Simulation summary

[PBE] cubic strontium stannate in Pm-3m, cubic (remark: doubtful): harmonic mean of the directional hole effective masses = 1.035 mₑ
[PBEsol] Al3GaSb2As2 in Cmm2, +3.6% biaxial strain in the (001) plane, other dimensions held (remark: doubtful: the gap is so narrow that the bands may be inverted): harmonic mean of the directional hole effective masses = 0.070 mₑ
[r²SCAN+rVV10] SI in Aea2, orthorhombic: harmonic mean of the directional hole effective masses = 0.644 mₑ
[PBE] strontium cerate in P3m1, trigonal, under biaxial strain of -1% in the (0001) plane (remark: doubtful): harmonic mean of the directional hole effective masses = 3.637 mₑ
[optB88-vdW] HfZr2SiO8 in I-42m, tetragonal: harmonic mean of the directional hole effective masses = 2.012 mₑ
[LDA (VWN)] Rb2PdF6 in Fm-3m, cubic (remark: doubtful): harmonic mean of the directional hole effective masses = 6.526 mₑ
[r2SCAN] WMoS2Se2 in P-6m2: harmonic mean of the directional hole effective masses = 0.717 mₑ
[r2SCAN] BaCaHfZrO6 in Pmmm, orthorhombic (remark: doubtful): harmonic mean of the directional hole effective masses = 1.253 mₑ
[PBEsol] ReAg2Cl6 in R-3, rhombohedral (remark: not the ground state): harmonic mean of the directional hole effective masses = 1.561 mₑ, maximum local spin moment = 2.397 Bohr magnetons
[LDA+U] TiFeI6 in R3: harmonic mean of the directional hole effective masses = 0.504 mₑ, maximum local spin moment = 3.639 Bohr magnetons
[PBE] HfSiO4 in Imm2, at 7.5 GPa: harmonic mean of the directional hole effective masses = 2.284 mₑ
[MS2] Sc2In2BN5 in Cm, monoclinic (remark: doubtful): harmonic mean of the directional hole effective masses = 0.758 mₑ
[LDA] Sc5Al3N8 in R-3m, rhombohedral: harmonic mean of the directional hole effective masses = 0.441 mₑ
[LAK] LaYAl2O6 in R32, rhombohedral, under biaxial strain of -1% in the (0001) plane: harmonic mean of the directional hole effective masses = 1.701 mₑ, strain energy per atom = 3.577 meV atom⁻¹, average of the two in-plane principal stresses (tension taken as positive) = -5.011 GPa
[LDA] AlIn3PSb3 in R3m, rhombohedral (remark: doubtful: the gap is so narrow that the bands may be inverted): harmonic mean of the directional hole effective masses = 0.506 mₑ
[PBE+D3(BJ)] 2H-WSe2 in P63/mmc, +4.5% shear strain between [1-100] and [0001]: harmonic mean of the directional hole effective masses = 0.826 mₑ, strain energy per atom = 2.749 meV atom⁻¹, shearing stress (τ) = 0.916 GPa; vs experimental value: WSe2 (2H (Bernal-stacked) bilayer, P63/mmc): hole mass = 0.38 m_e (few layers, 2 layers, scanning SET compressibility)
[r2SCAN] lead zirconate in Pm-3m, cubic, in the PbTiO3 lattice: harmonic mean of the directional hole effective masses = 0.405 mₑ
[rVV10] WMo3S8 in P-6m2, hexagonal: harmonic mean of the directional hole effective masses = 0.789 mₑ, Voigt–Reuss–Hill shear modulus = 36.52 GPa, polycrystalline Young's modulus (Hill) = 90.59 GPa, C11 = 211.2 GPa, C12 = 54.57 GPa
[PBE] SnSiO4 in Pmma, orthorhombic, at 1.5 GPa (remark: doubtful): harmonic mean of the directional hole effective masses = 1.579 mₑ
[PBEsol] Ca2Ta2O7 in Fd-3m, +1.5% biaxial strain in the (111) plane: harmonic mean of the directional hole effective masses = 1.592 mₑ, strain energy per atom = 5.634 meV atom⁻¹, average of the two in-plane principal stresses (tension taken as positive) = 4.902 GPa
[LDA] mercurous bromide in I4/mmm, tetragonal, +3.38% shear, axes [110] and [001]: harmonic mean of the directional hole effective masses = 0.675 mₑ
[PW91] CdSiCS in P3m1, trigonal, -1.5% [0001] uniaxial strain, lateral dimensions fixed: harmonic mean of the directional hole effective masses = 0.510 mₑ
[LDA] titanium orthosilicate in F-43m, cubic (remark: doubtful): harmonic mean of the directional hole effective masses = 1.500 mₑ
[PBE] KBiHf2O6 in Amm2, orthorhombic, +2.4% (001) biaxial strain, out-of-plane dimension fixed: harmonic mean of the directional hole effective masses = 1.905 mₑ, average of the two in-plane principal stresses (tension taken as positive) = 7.731 GPa
[PBE] Tl2SnPbI6 in P4/m: harmonic mean of the directional hole effective masses = 0.180 mₑ
[LDA] PbZrO2Se in P4/mmm, tetragonal, at 20 GPa: harmonic mean of the directional hole effective masses = 0.095 mₑ
[LDA] Al6MoO12 in R-3, rhombohedral, +3.38% shear, axes [11-20] and [1-100] (remark: doubtful): harmonic mean of the directional hole effective masses = 0.992 mₑ
[rev-vdW-DF2] Sn3Pb3SeS2Te3 in Cm, monoclinic (remark: doubtful: the gap is so narrow that the bands may be inverted): harmonic mean of the directional hole effective masses = 0.119 mₑ
[PBEsol] Rb3Bi in Fm-3m, cubic, at 2 GPa: harmonic mean of the directional hole effective masses = 0.687 mₑ
[PBE] Y3LuO6 in R3, rhombohedral, under biaxial strain of +2.4% in the (0001) plane: harmonic mean of the directional hole effective masses = 1.337 mₑ, average of the two in-plane principal stresses (tension taken as positive) = 6.884 GPa
[r2SCAN] Mg2GeSiN4 in Pc, monoclinic, +1.5% shear, axes [100] and [010]: harmonic mean of the directional hole effective masses = 1.671 mₑ, strain energy per atom = 0.683 meV atom⁻¹, shearing stress (τ) = 1.281 GPa
[PBEsol] In2GaAlO6 in Cm, monoclinic, +2% (001) biaxial strain, out-of-plane dimension fixed: harmonic mean of the directional hole effective masses = 3.175 mₑ, strain energy per atom = 8.728 meV atom⁻¹, average of the two in-plane principal stresses (tension taken as positive) = 6.082 GPa